Calculations on calcite-type aluminum orthoborate with AFQMC on the volume (with the RPA's size correction and r²SCAN's curve) yield an AFQMC equilibrium volume of 7.94 Å^3/atom and a B_AFQMC of 219 GPa. Experiment gives it a volume of 7.91 Å³/atom (diffraction) and a bulk modulus of 207.2 GPa (synchrotron powder XRD in a diamond anvil cell at room temperature).
With AFQMC on the volume (with the RPA's size correction and r²SCAN's curve), we obtain for Ba₂KIO₆ (space group Fm3̄m, No. 225) an AFQMC equilibrium volume of 15.81 Å^3/atom and a B_AFQMC of 89 GPa.
With AFQMC on the volume (with the RPA's size correction and r²SCAN's curve), we obtain for BaSrSnO4 (space group I4mm) an AFQMC equilibrium volume of 15.52 Å^3/atom and a B_AFQMC of 119 GPa.
With AFQMC on the volume (with the RPA's size correction and r²SCAN's curve), we obtain for CdTe (cadmium telluride) an AFQMC equilibrium volume of 34.37 Å^3/atom and a B_AFQMC of 46 GPa. Measurements on it find a volume of 34.01 Å³/atom (diffraction) and a bulk modulus of 42 GPa (zincblende).
Calculations on Cs₃SbO₄ (space group I4̄3m, No. 217) with AFQMC on the volume (with the RPA's size correction and r²SCAN's curve) yield an AFQMC equilibrium volume of 24.99 Å^3/atom and a B_AFQMC of 25 GPa.
With AFQMC on the volume (with the RPA's size correction and r²SCAN+rVV10's curve), we obtain for AlB3O6 (space group P-31m) an AFQMC equilibrium volume of 7.65 Å^3/atom.
With AFQMC on the volume (with the RPA's size correction and r²SCAN+rVV10's curve), we obtain for Na₂KSb (space group Fm3̄m, No. 225) an AFQMC equilibrium volume of 28.40 Å^3/atom and a B_AFQMC of 22 GPa.
Calculations on Ti₂ScLiO₆ (space group Pmc2₁, No. 26) with AFQMC on the volume (with the RPA's size correction and r²SCAN's curve) yield an AFQMC equilibrium volume of 10.10 Å^3/atom.